Calculated properties

GaAlO3 (No. 155), +2% biaxial (0001) strain at constant perpendicular cell length / PBEsol / theoretical band gap: 3.53 eV; vs measured: GaAlO3 (alloy, R-3c): band gap 6.45 eV (film, XPS energy-loss onset)
Sn2Si5 (No. 74) / PBE / density of states within about 0.4 eV of the Fermi level: 0.196 states/eV per atom
Cu2Al2S3Se (C2) / vdW-DF-C09 / volume: 19.2 Å³/atom
molybdenum(IV) sulfide, nanosheet, in-plane strain: +2.4%, biaxial / RPBE (remark: without LO-TO splitting) / top optical phonon: 438 cm-1
Ca4PBiO (I4mm), +1% biaxial strain in the (100) plane / optB88-vdW / energy relative to the unstrained cell: 1.602 meV/atom / mean in-plane stress, positive in tension: 1.067 GPa
SnGePb (No. 44) / SCAN (remark: doubtful: it includes the strain energy of another functional's geometry) / energy of formation: 0.13 eV/atom
InNa3O2 (Pmmm) / LDA / density of states within about 0.2 eV of the Fermi level: 0.233 states/eV per atom
Eu2HgCd (No. 225) / PBE / density: 8.598 g/cm³ / mean distance to the nearest neighbour: 3.382 Å / lattice constant a: 7.811 Å / mean distance from the Cd site to its 8 nearest neighbours: 3.382 Å
LS2 (No. 37), +2% equibiaxial strain in (001) / PBEsol / energy relative to the unstrained cell: 4.591 meV/atom / mean in-plane stress, positive in tension: 3.465 GPa
OsTcO6 (P4/mmm), +0.5% uniaxial strain along [001] / PBEsol / density of states within about 0.2 eV of the Fermi level: 0.299 states/eV per atom / energy relative to the unstrained cell: 0.546 meV/atom / uniaxial stress, positive in tension: 2.865 GPa
Sr2Hg4CdAl (No. 166) / PBEsol / energy of formation: -0.37 eV/atom
Ge5SiN8 (No. 82), +3% equibiaxial strain in (001) / HSE06@PBE / theoretical smallest direct gap: 3.001 eV